- Cs2TlAgBr6 (Fm-3m): BLYP ΔE_f -1.1 eV atom⁻¹
- As2O5 (P212121): PBE+D3 volume 13 Å^3/atom [measured: volume = 12.07 Å³/atom (diffraction)]
- perovskite KMgF3 (Pm-3m): LDA cell parameter a 3.908 Å [measured: a = 3.989 Å (cubic perovskite)]
- CaTe2O5 (P21/c): revPBE+D3 computed min. direct gap 3.34 eV
- millerite (NiS) (R3m): r2SCAN-L volume 14 Å^3/atom [measured: volume = 13.96 Å³/atom (diffraction)]
- Fe2SiO4 (Pnma): r2SCAN+U isotropic shear modulus 45.7 GPa, E_iso 124 GPa, aggregate Poisson's ratio 0.351, c11 170 GPa, c12 96.4 GPa, c13 96.3 GPa [measured: shear modulus = 50.7 GPa (fayalite (olivine), single crystal, 298 K, isotropic average from single-crystal moduli, resonance), Young's modulus = 141 GPa (296 K, from the bulk modulus and Poisson's ratio measured by Chung), Poisson's ratio = 0.332 (295 K, Voigt-Reuss-Hill average of measured elastic constants)]
- B1 NaF: r2SCAN-L cell parameter a 4.591 Å [measured: a = 4.62 Å (cubic)]
- heazlewoodite (Ni3S2): AM05 net magnetic moment μ 0.0 μB/atom
- cubic KTaO3: vdW-DF2 longitudinal sound velocity 7.11 km/s, S-wave velocity V_S 4.21 km/s, characteristic Debye temperature Θ 579 K [measured: Debye temperature = 311 K (single crystal)]
- romarchite (SnO): BLYP (remark: it relaxed far from the starting structure) cell parameter a 3.917 Å, cell length c 12.203 Å [measured: a = 3.796 Å (litharge type (B10))]
- MgCr2O4 (Cmcm): r2SCAN+U ΔE_f -2.5 eV atom⁻¹ [measured: MgCr2O4 (picrochromite, Fd-3m): formation enthalpy = -1783.6 kJ/mol (298.15 K)]
- HgCr2S4 (Fd-3m): optB88-vdW volume 20 Å^3/atom
- dimorphite (As4S3) (Pnma): r²SCAN c44 4.7 GPa
- CaGeO3 perovskite (Pnma): SCAN K_0 194 GPa [measured: bulk modulus = 194.6 GPa (ultrasonic interferometry with synchrotron X-rays)]
- K2Te (Fm-3m): r2SCAN+rVV10 volume 45 Å^3/atom [measured: volume = 45.15 Å³/atom (diffraction)]
- Cs3Nb2AsSe11 (Cc): r2SCANh volume 33 Å^3/atom [measured: volume = 31.08 Å³/atom (diffraction)]
- corundum-type Rh2O3: PBE0 volume 10 Å^3/atom
- Ruddlesden-Popper Sr2TiO4: PBE0 high-frequency dielectric constant ε_∞ 4.18 [measured: electronic permittivity = 4.5 (powder, infrared reflectivity fit)]
- nine-layer rhombohedral BaRuO3: r2SCANh computed min. direct gap 1.29 eV
- GdAl2 (Fd-3m): PBE0 isotropic shear modulus 67.9 GPa, E_iso 160 GPa, aggregate Poisson's ratio 0.177, c11 183 GPa, c12 32.3 GPa, c13 32.3 GPa [measured: C11 = 161 GPa, C12 = 34.92 GPa (4 K, measured elastic constants)]
- chalcopyrite CuGaTe2 (I-42d): r2SCAN+D4 K_0 57 GPa [measured: bulk modulus = 44 GPa (chalcopyrite)]
- eitelite Na2Mg(CO3)2: r²SCAN isotropic shear modulus 42.3 GPa, E_iso 107 GPa, aggregate Poisson's ratio 0.271, c11 188 GPa, c12 48.6 GPa, c13 36.8 GPa
- SmAlO3 (Pnma): revPBE high-frequency dielectric constant ε_∞ 4.34
- NaCl-type NaBr: PBE K_0 20 GPa [measured: bulk modulus = 19.9 GPa (298 K)]
- Ga2SnGeS6 (Fdd2): PBE0 computed energy band gap 2.8 eV
- alpha-Ta5Si3 (I4/mcm): B3LYP volume 16 Å^3/atom [measured: volume = 15.76 Å³/atom (diffraction)]
- GaP: r2SCAN+rVV10 isotropic shear modulus 57.8 GPa, E_iso 143 GPa, aggregate Poisson's ratio 0.235, c11 144 GPa, c12 63.0 GPa, c13 63.0 GPa [measured: shear modulus = 56.5 GPa, Young's modulus = 140 GPa, Poisson's ratio = 0.244 (isotropic average of measured elastic constants), C11 = 141.4 GPa (single crystal, 300 K), C12 = 62.03 GPa (zinc blende, 300 K)]
- MgAl2O4 spinel (Fd-3m), on the r2SCAN structure: evGW0 computed energy band gap 9.1 eV
- chalcopyrite ZnGeAs2 (I-42d): HSEsol isotropic shear modulus 45.2 GPa, E_iso 113 GPa, aggregate Poisson's ratio 0.248, c11 116 GPa, c12 53.0 GPa, c13 54.5 GPa
- Ba3Sr2Ti5O15 (C2/m): BLYP high-frequency dielectric constant ε_∞ 6.52
- HoVO4 (I41/amd): PBE0 (remark: 4f levels left out) computed min. direct gap 5.35 eV [measured: band gap = 3.79 eV (optical absorption)]
- RbPb2Br5 (I4/mcm): AM05 ΔE_f -1.1 eV atom⁻¹